First-principles data

- Bi2Si3O9 (space group P63/m), Pb substituting for Bi, 1 in 4: rSCAN maximum local spin moment 0.234 μB
- A15 V<sub>3</sub>Al: r2SCAN meta-GGA maximum local spin moment 0.501 μB
- H<sub>4</sub>FeMnO<sub>4</sub> (space group P2/m), sheet, 2 layers: DFT-LDA (remark: not the ground state) maximum local spin moment 4.149 μB
- rutile-type NiF<sub>2</sub>: vdW-DF-cx maximum local spin moment 1.590 μB; vs observed: ordered moment = 1.99 μB (for Ni, at a low temperature)
- A-type Gd<sub>2</sub>O<sub>3</sub>, (0001)-oriented surface, 17.5 Å film: LDA+U maximum local spin moment 6.862 μB
- Na<sub>2</sub>HgO<sub>2</sub>, (110) film, about 7 Å thick, with Cu for the outermost Hg: PBE+D3(BJ) maximum local spin moment 0.341 μB
- Pb<sub>2</sub>ZrTiO<sub>6</sub> (space group Pmm2), P-for-O substitution (next to 2 Zr), 8.33% P: GGA-PBE maximum local spin moment 0.273 μB
- MnCoF<sub>4</sub>, (100) film, about 10 Å thick ({110} on the underlying tetragonal axes), with Br for the outermost F: PBE+U maximum local spin moment 4.590 μB
- Ge3SiO8 (space group P2/m), N substituting for O (site 3 of 4), 3.12% N: GGA-PBE (remark: doubtful) maximum local spin moment 0.564 μB
- NaCoF<sub>4</sub> (space group Cmmm): GGA-PBEsol maximum local spin moment 2.917 μB
- rhombohedral BiFeO<sub>3</sub> (space group R3c): GGA-PBE maximum local spin moment 3.597 μB; vs observed: ordered moment = 3.9 μB (for Fe, give or take 0.2, including the spin that spreads onto neighbouring oxygen, at 5 K, by inelastic neutron scattering, on a single crystal)
- HfTiNbVO<sub>8</sub> (space group Pm): r2SCAN meta-GGA maximum local spin moment 1.716 μB
- ZnNi3O4 (space group R-3m): r2SCAN meta-GGA maximum local spin moment 1.569 μB
- alpha-Sr<sub>2</sub>CrO<sub>4</sub> (space group I4/mmm): GGA-PBEsol (remark: doubtful) maximum local spin moment 1.461 μB
- CdCl2-type CoCl<sub>2</sub> (space group R-3m), sheet, 3 layers: LDA (VWN)+U maximum local spin moment 2.664 μB
- B3 AlAs, neutral As vacancy, 32-atom cell: r2SCAN meta-GGA maximum local spin moment 0.050 μB
- HfTi<sub>3</sub>O<sub>8</sub> (space group Cmmm), N-for-O substitution (site 2 of 3), 12.5% N: GGA-PBEsol (remark: doubtful) maximum local spin moment 0.242 μB
- TbYAl<sub>8</sub> (space group Imm2): r2SCAN meta-GGA maximum local spin moment 6.072 μB, energy of mixing ΔE<sub>mix</sub> (reference states: TbAl<sub>4</sub> and YAl<sub>4</sub>, both in space group Imma) -1.176 meV atom⁻¹
- GeCrTe<sub>3</sub> (space group R-3): rev-vdW-DF2 maximum local spin moment 3.008 μB; vs observed: ordered moment = 3 μB (layered van der Waals crystal, ferromagnetic, single crystal, for Cr, 10 K, magnetization)
- TiCrTa2O8 (space group Imm2): r2SCAN+rVV10 maximum local spin moment 2.471 μB, energy of mixing ΔE<sub>mix</sub> (reference states: CrTaO<sub>4</sub> and TiTaO<sub>4</sub>, both in space group I41md) -5.859 meV atom⁻¹
- Ag<sub>2</sub>CdO<sub>4</sub> (space group I4<sub>1</sub>/amd), neutral Ag vacancy, 28-atom cell: GGA-PBE maximum local spin moment 0.443 μB
- cubic perovskite KMnF<sub>3</sub> (space group Pm-3m): GGA-PBEsol maximum local spin moment 4.367 μB; vs observed: ordered moment = 5 μB (perovskite, for Mn)
- HfTiTa<sub>2</sub>O<sub>8</sub> (space group I4/mmm): GGA-PBEsol maximum local spin moment 0.884 μB
- MgCdTe<sub>2</sub> (space group P-4m2), Bi-for-Mg substitution, 1 in 8: TPSS maximum local spin moment 0.288 μB